Calculated properties

wurtz-kesterite Li2CoSnS4 by HSE06 hybrid DFT → a-axis lattice constant 6.385 angstrom, unit-cell parameter b 6.743 angstrom, lattice parameter c 10.21 angstrom
Y4SeS4 (space group P-1) by r2SCAN meta-GGA → a-axis lattice constant 3.947 angstrom, unit-cell parameter b 6.888 angstrom, lattice parameter c 8.798 angstrom, volumetric mass density 4.264 g cm⁻³, avg. NN distance rNN 2.722 angstrom, mean bond length at the Se site for 6-fold coordination 2.883 angstrom
Cd4HgZnTe6 (space group #146), arsenic replacing tellurium (next to 4 Cd), 1 of 12 replaced by r2SCAN meta-GGA → a-axis lattice constant 7.846 angstrom, lattice parameter c 22.56 angstrom, ⟨d⟩ from the doped site to its 4 NNs 2.586 angstrom, atomic volume change ΔΩ/Ω0 -2.018 %
YPb3 (space group Pm-3m) by r2SCAN meta-GGA → a-axis lattice constant 4.862 angstrom, volumetric mass density 10.27 g cm⁻³, avg. NN distance rNN 3.438 angstrom, mean bond length at the Y site for 12-fold coordination 3.438 angstrom; vs experimental value: a = 4.813 Å (experimental value quoted from Havinga et al. 1970)
MnFePdNi (space group #156) by GGA-PBEsol (remark: doubtful) → a-axis lattice constant 2.564 angstrom, lattice parameter c 8.125 angstrom, volumetric mass density 9.905 g cm⁻³, avg. NN distance rNN 2.426 angstrom, shortest nearest-neighbor distance 2.357 angstrom
V3MnGa2C2 (space group P3m1), Pb substituting for Ga (next to 6 Ga and 6 V), 12.5% Pb by GGA-PBEsol → a-axis lattice constant 2.921 angstrom, lattice parameter c 12.61 angstrom, ⟨d⟩ from the doped site to its 12 NNs 2.839 angstrom, atomic volume change ΔΩ/Ω0 2.230 %
Ta2AgAl3 (space group #194) by r2SCAN meta-GGA → a-axis lattice constant 5.193 angstrom, lattice parameter c 8.111 angstrom
Pd3Ni7 (space group P-6m2), Fe substituting for Ni (site 2 of 4), 14.3% Fe by r2SCAN meta-GGA → a-axis lattice constant 2.596 angstrom, lattice parameter c 20.94 angstrom, ⟨d⟩ from the doped site to its 12 NNs 2.546 angstrom, atomic volume change ΔΩ/Ω0 0.627 %
GaAlSb2 (space group C222), Si substituting for Sb, 1 in 16 by r2SCAN meta-GGA → a-axis lattice constant 3.157 angstrom, unit-cell parameter b 7.632 angstrom, lattice parameter c 7.648 angstrom, ⟨d⟩ from the doped site to its 6 NNs 2.732 angstrom, atomic volume change ΔΩ/Ω0 -1.900 %
InGa3TeSe3 (space group #156) by r2SCAN+D3(BJ) → a-axis lattice constant 3.901 angstrom, lattice parameter c 16.65 angstrom
Ni2Zr3Ge4 (space group C2/m) by r2SCAN meta-GGA → a-axis lattice constant 10.08 angstrom, unit-cell parameter b 3.999 angstrom, lattice parameter c 7.742 angstrom
Ga4GeSb2Te (space group I-42m) by r2SCAN meta-GGA → a-axis lattice constant 6.048 angstrom, lattice parameter c 12.10 angstrom
In7N2P3As2 (space group P1), Si substituting for P (site 1 of 3), 1 in 6 by r2SCAN meta-GGA → a-axis lattice constant 4.007 angstrom, unit-cell parameter b 6.974 angstrom, lattice parameter c 12.12 angstrom, ⟨d⟩ from the doped site to its 4 NNs 2.536 angstrom, atomic volume change ΔΩ/Ω0 0.311 %
MgO by HSE06 hybrid DFT → a-axis lattice constant 4.201 angstrom; vs experimental value: a = 4.211 Å (NaCl type)
antifluorite Mg2C by r2SCAN meta-GGA → a-axis lattice constant 5.422 angstrom
NiAu3 (space group #123) by GGA-PBEsol → a-axis lattice constant 2.883 angstrom, lattice parameter c 7.373 angstrom, volumetric mass density 17.60 g cm⁻³, avg. NN distance rNN 2.684 angstrom, shortest nearest-neighbor distance 2.618 angstrom
Fe4CoNi15 (space group #123), manganese replacing iron (site 2 of 2), dopant: Mn, 25% by r2SCAN meta-GGA → a-axis lattice constant 3.510 angstrom, ⟨d⟩ from the doped site to its 12 NNs 2.510 angstrom, atomic volume change ΔΩ/Ω0 0.657 %
4H-ZnS (space group #186), lead replacing zinc (site 1 of 2), 1 of 16 replaced by r2SCAN meta-GGA → a-axis lattice constant 3.843 angstrom, lattice parameter c 12.73 angstrom, ⟨d⟩ from the doped site to its 4 NNs 2.721 angstrom, atomic volume change ΔΩ/Ω0 3.932 %
ZnInNO (space group #26) by HSE06 hybrid DFT → a-axis lattice constant 3.446 angstrom, unit-cell parameter b 5.829 angstrom, lattice parameter c 5.462 angstrom, volumetric mass density 6.363 g cm⁻³, avg. NN distance rNN 2.036 angstrom, shortest nearest-neighbor distance 1.989 angstrom
LuNiAl2 (space group Cmcm) by r2SCAN meta-GGA → a-axis lattice constant 4.013 angstrom, unit-cell parameter b 9.842 angstrom, lattice parameter c 6.780 angstrom, volumetric mass density 7.134 g cm⁻³, avg. NN distance rNN 2.510 angstrom, shortest nearest-neighbor distance 2.437 angstrom
Fe6Co4PtNi (space group #38) by GGA-PBEsol → a-axis lattice constant 2.690 angstrom, unit-cell parameter b 6.317 angstrom, lattice parameter c 16.10 angstrom
Mg2ZnCoF8 (space group #2) by r2SCAN meta-GGA → a-axis lattice constant 4.656 angstrom, unit-cell parameter b 5.577 angstrom, lattice parameter c 5.577 angstrom, volumetric mass density 4.034 g cm⁻³, avg. NN distance rNN 1.983 angstrom, mean bond length at the Co site for 6-fold coordination 2.037 angstrom
BaCu3O4 (space group #65), vanadium replacing copper (site 1 of 2), 1 of 12 replaced by GGA-PBEsol → a-axis lattice constant 5.505 angstrom, unit-cell parameter b 10.91 angstrom, lattice parameter c 3.952 angstrom, ⟨d⟩ from the doped site to its 4 NNs 1.842 angstrom, atomic volume change ΔΩ/Ω0 0.867 %
Ag2ClBr (space group #122) by GGA-PBEsol → a-axis lattice constant 5.999 angstrom, lattice parameter c 12.05 angstrom, volumetric mass density 5.071 g cm⁻³, avg. NN distance rNN 2.577 angstrom, mean bond length at the Br site for 4-fold coordination 2.654 angstrom
Zn4SSeTe2 (space group #160), bromine replacing selenium (site 2 of 2), 1 of 6 replaced by r2SCAN meta-GGA → a-axis lattice constant 4.156 angstrom, lattice parameter c 80.87 angstrom, ⟨d⟩ from the doped site to its 4 NNs 2.724 angstrom, atomic volume change ΔΩ/Ω0 1.770 %
La2Cu3Ge (space group #69) by r2SCAN meta-GGA → a-axis lattice constant 8.013 angstrom, unit-cell parameter b 8.659 angstrom, lattice parameter c 14.87 angstrom
θ-TaN (space group P-6m2), Ga substituting for Ta, 1 in 18 by r2SCAN meta-GGA → a-axis lattice constant 2.935 angstrom, lattice parameter c 2.887 angstrom, ⟨d⟩ from the doped site to its 6 NNs 2.319 angstrom, atomic volume change ΔΩ/Ω0 0.019 %
AgBiW2O8 (space group #82) by r2SCAN meta-GGA → a-axis lattice constant 5.311 angstrom, lattice parameter c 11.47 angstrom
KHO (space group #14), rubidium replacing potassium, 1 of 24 replaced by HSE06 hybrid DFT (remark: doubtful: the cells may differ in a second way, such as a distortion that only some of them made, so their differences needn't come from the stated change) → a-axis lattice constant 5.754 angstrom, lattice parameter c 7.945 angstrom, atomic volume change ΔΩ/Ω0 0.317 %
K2InBiBr6 (space group #146) by r2SCAN meta-GGA → a-axis lattice constant 8.067 angstrom, lattice parameter c 20.82 angstrom
Hf2Ti2Al3 (space group #65), scandium replacing hafnium, 1 of 8 replaced by r2SCAN meta-GGA → a-axis lattice constant 5.253 angstrom, unit-cell parameter b 9.097 angstrom, lattice parameter c 5.160 angstrom, ⟨d⟩ from the doped site to its 15 NNs 3.121 angstrom, atomic volume change ΔΩ/Ω0 0.264 %
Sc3SnO (space group C2/m), Mn substituting for Sn, 1 in 6 by GGA-PBEsol → a-axis lattice constant 8.746 angstrom, unit-cell parameter b 8.747 angstrom, lattice parameter c 4.375 angstrom, ⟨d⟩ from the doped site to its 12 NNs 3.013 angstrom, atomic volume change ΔΩ/Ω0 -1.658 %